SevenNet-l3i5 (machine-learned potential) gives NbSiC₂ [P3m1] an elastic stiffness c44 of 33.50 GPa, a ν_VRH of 0.366, an isotropic aggregate VP of 7.404 km/s, a polycrystalline shear wave velocity of 3.407 km/s and a Debye temperature from elastic wave velocities of 494.4 K.
PBE predicts that a 2D sheet of Sb₂Te₃ has a conduction band minimum below the vacuum level of 4.36 eV.
PBEsol predicts that AuAg₂In [P3m1] (remark: doubtful: it includes the strain energy of another functional's geometry) has a formation enthalpy of 0.02 eV/atom.
PBE0@PBE gives ordered MoS₀.₂₅Te₁.₇₅ [Pm] (+2.4% shear strain between [100] and [001]) a calculated band gap of 1.61 eV.
r2SCAN predicts that CdMnTe2 [P4/mmm] (remark: not the ground state) has a magnetic moment per atom of 1.22 μ_B/atom.
PBEsol predicts that CaHgF₄ [Cmmm] has a me* of 0.58 m₀.
MEAM (force field) gives Nb (+1% biaxial strain in the (001) plane) a strain energy per atom of 2.511 meV per atom and a mean biaxial stress (tension positive) of 2.221 GPa.
PW91 predicts that Cu3TaAs2I2 [Cmm2] (-0.75% biaxial strain in the (010) plane) (remark: doubtful) has a me* of 1.36 m₀.
PET-OMAD-S (machine-learned potential) predicts that SnZrGe₂Si₂N₈ [Pm] (-3% biaxial strain in the (010) plane) has an average volume per atom of 12.5 Å³/atom.
PBE gives Tm₃Co₈Sn₄ [P6₃mc] an average volume per atom of 16.7 Å³/atom.
r2SCAN predicts that InGaO₃ [Cm] (-1.6% uniaxial strain along [001]) has an average volume per atom of 11.9 Å³/atom. Measurements on unstrained InGaO3 (P63/mmc) find a volume of 11.42 Å³/atom (diffraction).
r²SCAN+rVV10 gives Zr₂MoN₃ [P3̄m1] (-2.4% uniaxial strain along [0001]) a mean density of states in a window of roughly ±0.2 eV centred on EF of 0.508 states/eV per atom.